Calculated properties

We ran PET-OMat-S (machine-learned potential) on monoclinic NbCo (space group No. 10) and found that its mean atomic volume is 14.3 Å^3/atom.
We ran r2SCAN+D3(BJ) on monoclinic SnHfTa2S8 (space group No. 10) and found that its mean atomic volume is 21.3 Å^3/atom.
We ran HSEsol on orthorhombic Ta3Pd (space group No. 65) and found that its mean atomic volume is 16.7 Å^3/atom.
When Ba4Pb2BiAsSb2 (space group Pm) is calculated with r2SCAN0, the mean atomic volume is 41.0 Å^3/atom.
When δ1-molybdenum mononitride is calculated with r²SCAN, the mean atomic volume is 10.1 Å^3/atom. In the lab, MoN (P63mc) shows a volume of 10.01 Å³/atom (diffraction).
When rhombohedral HgZn3Se2Te2 (space group No. 160) (+1% [1-100] uniaxial strain) is calculated with r2SCAN+D3(BJ), the mean atomic volume is 26.8 Å^3/atom.
When hexagonal CaAu2Ga3 (space group No. 191) is calculated with PBEsol, the mean atomic volume is 18.8 Å^3/atom.
When cubic CaLaPb6 (space group No. 225) is calculated with LDA, the mean atomic volume is 27.9 Å^3/atom.
We ran r²SCAN on rhombohedral ScTiP2 (space group No. 166) (under 5 GPa pressure) and found that its mean atomic volume is 16.3 Å^3/atom.
When rhombohedral BaAu2Sn (space group No. 166) is calculated with MS-PBEl, the mean atomic volume is 27.9 Å^3/atom.
We ran HSE06 on tetragonal SrRhCoP2 (space group No. 119) and found that its mean atomic volume is 17.1 Å^3/atom.
We ran PBEsol+D3 on tetragonal K5PS (space group No. 123) and found that its mean atomic volume is 30.4 Å^3/atom.
We ran HSE06 on CdHgSeTe (space group R3m) (+3% biaxial strain in the (0001) plane) and found that its mean atomic volume is 33.4 Å^3/atom.
We ran GFN1-xTB (tight binding) on tetragonal GaAl2P3 (space group No. 119) (-1.2% [001] uniaxial strain) and found that its mean atomic volume is 21.7 Å^3/atom.
We ran PET-OMat-S (machine-learned potential) on rhombohedral In6AlAs7 (space group No. 160) and found that its mean atomic volume is 28.7 Å^3/atom.
We ran r²SCAN on monoclinic sodium nickel oxide (space group No. 14) and found that its mean atomic volume is 9.8 Å^3/atom. As measured, NaNiO2 (C2/m) has a volume of 9.98 Å³/atom (diffraction).
We ran r2SCAN+SOC on Zr2InN (space group P63/mmc) (-1.5% biaxial strain in the (0001) plane) and found that its mean atomic volume is 17.2 Å^3/atom.
When SrCuPtSn2 (space group I-4m2) is calculated with PBEsol, the mean atomic volume is 22.8 Å^3/atom.
We ran PBEsol on rhombohedral barium titanate (+0.5% [11-20] uniaxial strain) and found that its mean atomic volume is 12.7 Å^3/atom. When unstrained BaTiO3 (R3m) is measured, the volume is 12.85 Å³/atom (diffraction).
When monoclinic Sr2HfZrO6 (space group No. 8) is calculated with SCAN+rVV10, the mean atomic volume is 15.0 Å^3/atom.
We ran PET-OMat-S (machine-learned potential) on orthorhombic HfWSi (space group No. 46) and found that its mean atomic volume is 16.4 Å^3/atom.
When orthorhombic Ti3Ir (space group No. 63) is calculated with HSE06, the mean atomic volume is 15.5 Å^3/atom. As measured, Ti3Ir (Pm-3n) has a volume of 15.64 Å³/atom (diffraction).
We ran PET-OMat-S (machine-learned potential) on hexagonal Ni4GaAs3 (space group No. 187) and found that its mean atomic volume is 14.3 Å^3/atom.
When trigonal SrCoO6I (space group No. 149) is calculated with MS2, the mean atomic volume is 13.2 Å^3/atom.
When wurtzite magnesium selenide ((11-20) biaxial strain, ε = +1.5%) is calculated with r2SCAN+rVV10, the mean atomic volume is 26.4 Å^3/atom.
We ran r2SCAN+SOC on trigonal Ga2AlN2As (space group No. 156) (under 2 GPa pressure) and found that its mean atomic volume is 14.1 Å^3/atom.
We ran LDA on tetragonal TaRu (space group No. 129) and found that its mean atomic volume is 15.4 Å^3/atom. Experiment gives TaRu (P4/mmm) a volume of 15.79 Å³/atom (diffraction).
When tetragonal Ti2Si (space group No. 140) is calculated with PET-MAD-S 1.6 (machine-learned potential), the mean atomic volume is 15.6 Å^3/atom.
We ran OFR2 on rhombohedral Sc3C (space group No. 166) and found that its mean atomic volume is 19.4 Å^3/atom.
We ran r2SCAN+rVV10 on monoclinic CdSb2S4 (space group No. 12) and found that its mean atomic volume is 24.6 Å^3/atom.
When orthorhombic In3AlSb2As2 (space group No. 25) is calculated with r2SCANh, the mean atomic volume is 29.9 Å^3/atom.
When CdCN2 (space group R-3m) (-1.5% biaxial strain in the (11-20) plane) is calculated with PBEsol, the mean atomic volume is 13.0 Å^3/atom. As measured, unstrained CdCN2 (R-3m) has a volume of 13.10 Å³/atom (diffraction).